{"formula": "BiSb3Zr4O14", "sg": "R-3m", "xc": "PBE", "conduction-band effective mass [m_0]": 0.56}
{"formula": "beta-ClCu", "case": "+1.6% uniaxial deformation along [1-100], cell otherwise fixed", "xc": "LDA", "conduction-band effective mass [m_0]": 0.18, "lab value": "unstrained ClCu (F-43m): electron mass 0.5 m_e (quoted handbook value)"}
{"formula": "ordered Ga0.5Al0.5As", "sg": "P3m1, trigonal", "case": "under biaxial strain of +0.75% in the (0001) plane", "xc": "PBE", "conduction-band effective mass [m_0]": 0.07}
{"formula": "SnSiO4", "sg": "P-3m1", "xc": "PBEsol+U", "conduction-band effective mass [m_0]": 0.42}
{"formula": "AgAsHgS3", "sg": "Cc, monoclinic", "case": "under biaxial strain of -3% in the (001) plane", "xc": "r2SCAN", "conduction-band effective mass [m_0]": 1.08}
{"formula": "CaO6SrTiZr", "sg": "P-42c, tetragonal", "case": "-1% uniaxial strain parallel to [001]", "xc": "r²SCAN+D3(BJ)-ATM", "remark": "doubtful", "conduction-band effective mass [m_0]": 1.23}
{"formula": "Ca2OS", "sg": "P4/mmm, tetragonal", "xc": "r2SCAN", "conduction-band effective mass [m_0]": 0.42}
{"formula": "Rb3VSe4", "sg": "I-42m", "xc": "PBE", "conduction-band effective mass [m_0]": 1.70}
{"formula": "ilmenite-type O3SnZn", "sg": "R-3, rhombohedral", "xc": "RPBE", "conduction-band effective mass [m_0]": 0.20}
{"formula": "ZrP2S6", "sg": "Fdd2", "case": "+2.4% biaxial strain in the (100) plane", "xc": "GLLB-SC", "conduction-band effective mass [m_0]": 1.82}
{"formula": "AgCl6Cs2In double perovskite", "sg": "Fm-3m, cubic", "xc": "PBE+D3(BJ)", "conduction-band effective mass [m_0]": 0.27}
{"formula": "ordered InCl0.5I0.5", "sg": "Amm2, orthorhombic", "case": "+1.5% uniaxial strain parallel to [010]", "xc": "rev-vdW-DF2", "remark": "doubtful: the result may have an error that comes from the set-up or the analysis", "conduction-band effective mass [m_0]": 0.26}
{"formula": "Mo3S3Se5W", "sg": "P3m1, trigonal", "case": "under biaxial strain of +2.4% in the (0001) plane", "xc": "LDA", "remark": "doubtful: the gap is so narrow that the bands may be inverted", "conduction-band effective mass [m_0]": 0.75}
{"formula": "ScGe2SbSe5", "sg": "P3m1", "case": "-0.75% biaxial strain in the (0001) plane", "xc": "LDA", "conduction-band effective mass [m_0]": 0.58}
{"formula": "Pb2HfTiO6", "sg": "R3m", "xc": "r2SCAN", "conduction-band effective mass [m_0]": 1.29}
{"formula": "Al2InN6Sc3", "sg": "C2/m, monoclinic", "xc": "LDA", "conduction-band effective mass [m_0]": 0.25}
{"formula": "HfO6PbSc2", "sg": "Pmn21, orthorhombic", "xc": "PBE", "conduction-band effective mass [m_0]": 2.80}
{"formula": "HgPbTe3Zn", "sg": "P3m1, trigonal", "xc": "PBE", "conduction-band effective mass [m_0]": 0.18}
{"formula": "GeO8Ti3", "sg": "Cm, monoclinic", "case": "under biaxial strain of -1.5% in the (100) plane", "xc": "PBEsol", "remark": "doubtful", "conduction-band effective mass [m_0]": 0.88}
{"formula": "GaInO6Sc2", "sg": "R3, rhombohedral", "case": "under biaxial strain of +0.5% in the (0001) plane", "xc": "LDA", "conduction-band effective mass [m_0]": 0.44}
{"formula": "PbGeO2", "sg": "Cmc21", "xc": "PBE", "conduction-band effective mass [m_0]": 0.40}
{"formula": "Ag2O2Pb", "sg": "C2/c, monoclinic", "case": "under biaxial strain of -1.5% in the (001) plane", "xc": "vdW-DF-cx", "remark": "doubtful: it relaxed to a cell whose proportions differ from the given one's by over 8%", "conduction-band effective mass [m_0]": 0.41}
{"formula": "GeSe8SiSn2", "case": "isolated sheet, biaxial in-plane strain ε = +2.4%", "xc": "PBE", "remark": "doubtful: the gap is so narrow that the bands may be inverted", "conduction-band effective mass [m_0]": 0.55}
{"formula": "Li5PS4Cl2", "sg": "Amm2", "xc": "r2SCAN", "conduction-band effective mass [m_0]": 1.17}
{"formula": "CoHf4Ir3Sb4", "sg": "P-43m, cubic", "case": "+1.5% uniaxial strain parallel to [111]", "xc": "PBEsol", "conduction-band effective mass [m_0]": 1.81}
{"formula": "CLi4O6V", "sg": "C2, monoclinic", "xc": "r²SCAN+rVV10", "remark": "doubtful", "conduction-band effective mass [m_0]": 9.20}
{"formula": "HfO6SnSr2", "sg": "C2/m, monoclinic", "case": "pressurized to 4.5 GPa", "xc": "optB88-vdW", "remark": "doubtful", "conduction-band effective mass [m_0]": 0.50}
{"formula": "ordered Ge0.3Si0.7", "sg": "Cm, monoclinic", "case": "under biaxial strain of -2% in the (100) plane", "xc": "LDA", "remark": "doubtful: the gap is so narrow that the bands may be inverted", "conduction-band effective mass [m_0]": 0.27}
{"formula": "GeIn2O7Si", "sg": "Cm, monoclinic", "case": "under biaxial strain of +1% in the (010) plane", "xc": "PBEsol", "conduction-band effective mass [m_0]": 0.29}
{"formula": "Au2BiGaO4", "sg": "P-3m1, trigonal", "xc": "PBEsol", "remark": "doubtful: the gap is so narrow that the bands may be inverted", "conduction-band effective mass [m_0]": 0.45}
{"formula": "AlNaTe2", "sg": "I4/mcm, tetragonal", "case": "+1.5% uniaxial strain parallel to [100]", "xc": "PBE+D4", "conduction-band effective mass [m_0]": 0.28}
{"formula": "Ge2HfO8Zr", "sg": "Cmm2, orthorhombic", "xc": "PBEsol", "conduction-band effective mass [m_0]": 0.43}